RbTlIn$_{2}$Cl$_{4}$ [P2/m] by evGW0@r2SCAN -> calculated lowest direct band-gap energy E$_{dir}$ 3.816 eV
CsKS [R-3m] by RS-DDH -> calculated lowest direct band-gap energy E$_{dir}$ 4.220 eV
KMg4Sb3 [R-3m], +1% biaxial strain in the (0001) plane by evGW0@r2SCAN -> calculated lowest direct band-gap energy E$_{dir}$ 1.694 eV
AlBN$_{2}$ [Pmc2$_{1}$], +1% biaxial strain in the (001) plane by r2SCANh -> calculated lowest direct band-gap energy E$_{dir}$ 5.867 eV
Tl$_{4}$InBr$_{3}$I$_{2}$ [C2/m] by DD-RSH-CAM+SOC -> calculated lowest direct band-gap energy E$_{dir}$ 2.639 eV
ordered Mg$_{0.5}$Zn$_{0.5}$O [I4$_{1}$/amd], -2.4% uniaxial strain along [001] by HSE12s -> calculated lowest direct band-gap energy E$_{dir}$ 5.370 eV [measured: Mg0.5Zn0.5O (alloy, P63mc): band gap 4.5 eV (film)]
CdSiPAs [I212121] by LDA -> calculated lowest direct band-gap energy E$_{dir}$ 1.025 eV
fergusonite lutetium niobate [C2/c], +2% biaxial strain in the (001) plane, other dimensions held by LAK -> calculated lowest direct band-gap energy E$_{dir}$ 4.360 eV
KTl$_{2}$TaO$_{4}$ [Cm] by N12 -> calculated lowest direct band-gap energy E$_{dir}$ 3.460 eV
ordered Si$_{0.5}$Sn$_{0.5}$ [P6$_{3}$mc], -2% biaxial strain in the (0001) plane by r2SCANh -> calculated lowest direct band-gap energy E$_{dir}$ 1.452 eV, E(ε) − E(0) 11.04 meV per atom, average of the two in-plane principal stresses (tension taken as positive) -3.375 GPa
SrInSiH [P3m1] by HSE06 -> calculated lowest direct band-gap energy E$_{dir}$ 1.675 eV
MgCdHg2Se4 [Cm] by MGGAC -> calculated lowest direct band-gap energy E$_{dir}$ 1.154 eV
BeS [P42/mnm], +0.5% uniaxial strain along [001] by TASK -> calculated lowest direct band-gap energy E$_{dir}$ 5.186 eV
Cs2AuAs [Cmcm], -1.5% biaxial strain in the (001) plane by vdW-DF3-opt1 -> calculated lowest direct band-gap energy E$_{dir}$ 0.959 eV
B$_{2}$NP [Pmn2$_{1}$] by HSE06 -> calculated lowest direct band-gap energy E$_{dir}$ 1.669 eV
ordered WSe$_{0.5}$STe$_{0.5}$ [Cm] by r2SCAN+rVV10 -> calculated lowest direct band-gap energy E$_{dir}$ 0.736 eV